monoclinic Nb8AsP7 [C2] by PET-MAD-S 1.6 (machine-learned potential) (remark: without LO-TO splitting) -> ω_max(Γ) 368 cm^-1
alpha-GeTe [R3m], -0.8% biaxial strain in the (10-10) plane by PET-OMAD-S (machine-learned potential) (remark: without LO-TO splitting) -> ω_max(Γ) 100 cm^-1 [experiment: unstrained GeTe (rhombohedral, R3m): highest zone-centre phonon 123 cm⁻¹ (A1 mode, Raman)]
orthorhombic magnesium silicon arsenide (MgSiAs2) [Pna21] by SevenNet-l3i5 (machine-learned potential) (remark: without LO-TO splitting) -> ω_max(Γ) 360 cm^-1
trigonal SiGe [P-3m1], (0001) biaxial strain, ε = +1.5% by Tersoff (force field) (remark: without LO-TO splitting) -> ω_max(Γ) 486 cm^-1 [experiment: Si0.5Ge0.5 (diamond-type random alloy, Fd-3m): highest zone-centre phonon 490 cm⁻¹ (film, 300 K, Raman scattering)]
A15 AuZr3 by GGA-PBE (remark: without LO-TO splitting) -> ω_max(Γ) 235 cm^-1
cubic CuRu2 [Fm-3m], in the unit cell of Al2Cu by PET-OMat-S (machine-learned potential) (remark: without LO-TO splitting) -> ω_max(Γ) 255 cm^-1
trigonal AlGaN2 [P3m1] by r²SCAN (remark: without LO-TO splitting) -> ω_max(Γ) 791 cm^-1
orthorhombic WTa2Ge6 [C222] by PET-MAD-S 1.6 (machine-learned potential) (remark: without LO-TO splitting) -> ω_max(Γ) 249 cm^-1
indium monoantimonide (InSb), in the unit cell of GaSb by PBE+D3 (remark: without LO-TO splitting) -> ω_max(Γ) 217 cm^-1 [experiment: unstrained InSb (zinc blende, F-43m): highest zone-centre phonon 180 cm⁻¹ (Raman spectroscopy)]
trigonal ZrPCl [P3m1], +2.4% biaxial (0001) strain at constant perpendicular cell length by DFT-LDA (remark: without LO-TO splitting) -> ω_max(Γ) 345 cm^-1
tantalum disulphide (TaS2), two-dimensional crystal by PW91 (remark: without LO-TO splitting) -> ω_max(Γ) 385 cm^-1
NaAlSi [P4/nmm], +0.75% biaxial strain in the (001) plane by PET-OMat-S (machine-learned potential) (remark: without LO-TO splitting) -> ω_max(Γ) 372 cm^-1
B2 GaNi by GGA-PBE (remark: without LO-TO splitting) -> ω_max(Γ) 197 cm^-1
orthorhombic SiSn [Imm2] by GFN1-xTB (tight binding) (remark: without LO-TO splitting) -> ω_max(Γ) 464 cm^-1
WMoSe2Te2 [P3m1], +0.75% biaxial strain in the (0001) plane by PBE+D3(BJ) (remark: without LO-TO splitting) -> ω_max(Γ) 318 cm^-1
trigonal Zn2STe [P3m1] by Stillinger-Weber (force field) (remark: without LO-TO splitting) -> ω_max(Γ) 419 cm^-1
WMoO6 [Amm2], -2% biaxial strain in the (001) plane by GGA-PBEsol (remark: without LO-TO splitting) -> ω_max(Γ) 1023 cm^-1
tetragonal Sc2MgO4 [I4/mmm] by SevenNet-l3i5 (machine-learned potential) (remark: without LO-TO splitting) -> ω_max(Γ) 871 cm^-1
orthorhombic Zn3Ni10Si3 [Amm2] by MACE-MPA-0 (machine-learned potential) (remark: without LO-TO splitting) -> ω_max(Γ) 387 cm^-1
inverse perovskite AlSc3C by GGA-PBEsol (remark: without LO-TO splitting) -> ω_max(Γ) 461 cm^-1
trigonal GaScN2 [P3m1], +4.5% biaxial (11-20) strain at constant perpendicular cell length by GGA-PBEsol (remark: without LO-TO splitting) -> ω_max(Γ) 561 cm^-1
LuSc2N3 [Immm], +2.4% uniaxial strain along [001], other dimensions held by MACE-MPA-0 (machine-learned potential) (remark: without LO-TO splitting) -> ω_max(Γ) 527 cm^-1
rhombohedral SnPb [R-3m] by MACE-MPA-0 (machine-learned potential) (remark: without LO-TO splitting) -> ω_max(Γ) 77 cm^-1
hexagonal MoWS2Se2 [P-6m2], (0001) biaxial strain, ε = -1.5% by PBE+D3(BJ) (remark: without LO-TO splitting) -> ω_max(Γ) 431 cm^-1
In3P2Sb [I-4m2] by MACE-MPA-0 (machine-learned potential) (remark: without LO-TO splitting) -> ω_max(Γ) 298 cm^-1 [experiment: In3P2Sb (alloy, F-43m): highest zone-centre phonon 295 cm⁻¹ (film, room-temperature Raman scattering)]
trigonal NbTaC2 [P-3m1], in the unit cell of TaMoC2 by SevenNet-l3i5 (machine-learned potential) (remark: without LO-TO splitting) -> ω_max(Γ) 581 cm^-1
YScInN3 [P3m1], -1.5% biaxial strain in the (0001) plane by GGA-PBE (remark: without LO-TO splitting) -> ω_max(Γ) 590 cm^-1
trigonal platinum disulphide (PtS2) [P-3m1], +2% biaxial (0001) strain at constant perpendicular cell length by GFN1-xTB (tight binding) (remark: without LO-TO splitting) -> ω_max(Γ) 276 cm^-1 [experiment: PtS2 (P-3m1): highest zone-centre phonon 343 cm⁻¹ (film, Raman)]
rhombohedral VTiC [R3m] by MACE-MPA-0 (machine-learned potential) (remark: without LO-TO splitting) -> ω_max(Γ) 566 cm^-1
NiSbTe4 [P2/m] by DFT-LDA (remark: without LO-TO splitting) -> ω_max(Γ) 190 cm^-1
Ge3Si [P-4m2], -1% biaxial strain in the (100) plane by r²SCAN (remark: without LO-TO splitting) -> ω_max(Γ) 408 cm^-1
2H-MoTe2 [P63/mmc], -2% biaxial strain in the (0001) plane by rev-vdW-DF2 (remark: without LO-TO splitting) -> ω_max(Γ) 287 cm^-1 [experiment: unstrained MoTe2 (P63/mmc): highest zone-centre phonon 290 cm⁻¹ (micro-Raman)]